r2SCAN+rVV10 run on ThOs [P63/mmc] finished: volume = 23.8 Å³ per atom
r2SCAN run on Na6Si2O7 [P1] finished: volume = 13.7 Å³ per atom
r2SCAN+rVV10 run on SrNi2P2 [I4/mmm] finished: volume = 16.5 Å³ per atom
r2SCAN run on CdCrF6 [R-3] finished: volume = 13.3 Å³ per atom [measured: volume 13.42 Å³/atom (diffraction)]
PBE run on CaYAs [Pnma] finished: volume = 26.8 Å³ per atom
PBE run on Cs4PbMnSe4 [I-4] finished: volume = 39.4 Å³ per atom
r2SCAN+rVV10 run on NbRe2Sb [Fm-3m] finished: volume = 16.4 Å³ per atom
r2SCAN+rVV10 run on Rb2HgS2 [C2/m] finished: volume = 34.9 Å³ per atom
PBE run on Gd4Ir7Si6 [Im-3m] finished: volume = 17.0 Å³ per atom
r2SCAN run on Mo3B2 [P4/mbm] finished: volume = 11.4 Å³ per atom
r2SCAN+rVV10 run on CoVCl4 [Cmcm] finished: volume = 21.3 Å³ per atom
r2SCAN run on Cu5Mn4F18 [C2] finished: volume = 11.9 Å³ per atom
r2SCAN+U run on Na2NiFeO4 [P-1] finished: volume = 10.2 Å³ per atom
r2SCAN run on Li4AgCl5 [I-4] finished: volume = 21.5 Å³ per atom
r2SCAN+U run on MnOF [I-42d] finished: volume = 10.8 Å³ per atom
r2SCAN+rVV10 run on Ir2SbS3 [P2_1] finished: volume = 17.1 Å³ per atom
r2SCAN run on KBaTe4 [P4/nbm] finished: volume = 39.5 Å³ per atom
r2SCAN+rVV10 run on Ba3Mg3Bi4 [I-43d] finished: volume = 33.6 Å³ per atom
r2SCAN+U run on NiFe3MoO8 [Cm] finished: volume = 11.6 Å³ per atom
r2SCAN run on LaMnGa3 [I4mm] finished: volume = 20.3 Å³ per atom
r2SCAN run on Bi2ThO3Se2 [P4/nmm] finished: volume = 20.7 Å³ per atom
r2SCAN run on K2CuO2 [Immm] finished: volume = 16.5 Å³ per atom
r2SCAN+rVV10 run on GdBi [Fm-3m] finished: volume = 31.9 Å³ per atom
r2SCAN run on Pb3Bi2Si3O12 [P2_1] finished: volume = 15.0 Å³ per atom
r2SCAN run on Nb2N [I41/amd] finished: volume = 13.3 Å³ per atom
r2SCAN run on VFe3 [P42/mnm] finished: volume = 12.1 Å³ per atom
r2SCAN+U run on PbMnO3 [Fd-3m] finished: volume = 12.4 Å³ per atom
r2SCAN+U+rVV10 run on Rb2FeCl6 [Fm-3m] finished: volume = 25.7 Å³ per atom
r2SCAN+U run on MgV2O6 [I4/mmm], no spin finished: volume = 27.6 Å³ per atom [measured: MgV2O6 (C2/m): volume 11.28 Å³/atom (diffraction)]
r2SCAN run on MnPdHg8 [I4/mmm] finished: volume = 24.6 Å³ per atom
r2SCAN run on TiCo2Si2 [I4/mmm] finished: volume = 12.6 Å³ per atom
r2SCAN run on CaHgPdF6 [R-3] finished: volume = 16.2 Å³ per atom